DFT results

[PET-OMat-S (machine-learned potential)] Cr1 Cu1 Pt6 (Fm-3m), at 6 GPa: volume = 14 Å³ per atom
[OFR2] Au4In3Sb3 (P3m1) (remark: doubtful: it includes the strain energy of another functional's geometry): formation energy = -0.1 eV per atom
[WC] Lu2 O1 Sn1 (P4/nmm), +4.5% uniaxial strain along [110]: density of states within about 0.2 eV of the Fermi level = 0.164 states/eV per atom
[r2SCAN] Ba2 O5 Sc2 (P2_1/c): onset of strong absorption (10 per μm) = 5.343 eV, reflectance at 589 nm = 8.709 %, refractive index at 589 nm = 1.837, extinction coefficient at 589 nm = 0.000, refractive index at 193 nm = 2.426, extinction coefficient at 193 nm = 0.854
[r2SCAN] MgZn3S2TeSe (Pm): mean electron effective mass = 0.19 electron masses
[PET-OMat-S (machine-learned potential)] Co1 Fe5 Ni2 Pd2 (P4/mmm), +2% biaxial strain in the (001) plane: volume = 12 Å³ per atom
[rVV10] C20H8N2S4 (P2_1), at 4.5 GPa: volume = 10 Å³ per atom [lab value: C20H8N2S4 (P21) at ambient pressure: volume = 12.16 Å³/atom (298 K, diffraction)]
[PBEsol] scandium polonide (P6_3/mmc) (remark: without LO-TO splitting): highest zone-center phonon frequency = 194 cm⁻¹